DFT results

MnI2 [P-3m1]; r2SCAN+U+rVV10; highest spin moment in any atom-centred sphere 4.63 μ_B [observed: ordered moment = 4.6 μB (trigonal, for Mn, 1.3 K)]
YSc7 [Immm]; r²SCAN; highest spin moment in any atom-centred sphere 0.54 μ_B
La2Co2O5 [Pnma]; r2SCAN+U; highest spin moment in any atom-centred sphere 2.51 μ_B; splitting between spin-up and spin-down bands averaged over the top 1 eV of filled states 0.021 eV; average spin splitting in the lowest 1 eV of unoccupied states 0.008 eV; altermagnetic stabilisation energy, min E_other − min E_AM 4.1 meV per magnetic atom
LuMn2Ge2 [I4/mmm]; r²SCAN; highest spin moment in any atom-centred sphere 3.37 μ_B [observed: ordered moment = 2.32 μB (polycrystal, for Mn, 2 K, neutron powder diffraction)]
NiTi(PO4)2 [P2_1/m]; r2SCAN+U; highest spin moment in any atom-centred sphere 1.71 μ_B
NiInPuO6 [P-31c]; r2SCAN+U; highest spin moment in any atom-centred sphere 1.67 μ_B
Cr2NiIr8 [C2/m]; r²SCAN; highest spin moment in any atom-centred sphere 2.29 μ_B
Ca2CoPtO6 [P-1]; r2SCAN+U; highest spin moment in any atom-centred sphere 2.89 μ_B
Cs2Gd2TeS3 [P3m1]; r2SCAN+rVV10; highest spin moment in any atom-centred sphere 6.98 μ_B
HfCoCuAl [F-43m]; r²SCAN; highest spin moment in any atom-centred sphere 1.38 μ_B
CeInSiS4 [P-1]; r2SCAN+rVV10; highest spin moment in any atom-centred sphere 0.99 μ_B
Sc4CoNi2Pt [R-3m]; r²SCAN; highest spin moment in any atom-centred sphere 1.42 μ_B
TaFe2Al5 [I4/mmm]; r²SCAN; highest spin moment in any atom-centred sphere 2.12 μ_B
Cr3B4 [Immm]; r²SCAN; highest spin moment in any atom-centred sphere 1.48 μ_B
ScHfAl2 [Cmmm]; r²SCAN; highest spin moment in any atom-centred sphere 0.31 μ_B
Sr2NiTeO6 [Fm-3m]; r2SCAN+U; highest spin moment in any atom-centred sphere 1.70 μ_B
Sr3PdIrO6 [C2/c]; r²SCAN; highest spin moment in any atom-centred sphere 0.45 μ_B; splitting between spin-up and spin-down bands averaged over the top 1 eV of filled states 0.021 eV; average spin splitting in the lowest 1 eV of unoccupied states 0.009 eV; altermagnetic stabilisation energy, min E_other − min E_AM 0.3 meV per magnetic atom
CrNiB3 [Cmcm]; r²SCAN; highest spin moment in any atom-centred sphere 1.75 μ_B
Pb2AlUS6 [P21/c]; r²SCAN; highest spin moment in any atom-centred sphere 1.20 μ_B; splitting between spin-up and spin-down bands averaged over the top 1 eV of filled states 0.013 eV; average spin splitting in the lowest 1 eV of unoccupied states 0.013 eV; altermagnetic stabilisation energy, min E_other − min E_AM -0.1 meV per magnetic atom
CaLa2Co2 [Cmmm]; r²SCAN; highest spin moment in any atom-centred sphere 1.58 μ_B
KMnAlH6 [P-6m2]; r²SCAN; highest spin moment in any atom-centred sphere 0.59 μ_B
URuSn [P-62m]; r²SCAN; highest spin moment in any atom-centred sphere 2.00 μ_B
BaSrRu2O8 [R-3]; r²SCAN; highest spin moment in any atom-centred sphere 0.80 μ_B
BaMnSe3 [P6_3/mmc]; r2SCAN+rVV10; highest spin moment in any atom-centred sphere 3.17 μ_B; altermagnetic stabilisation energy, min E_other − min E_AM -18 meV per magnetic atom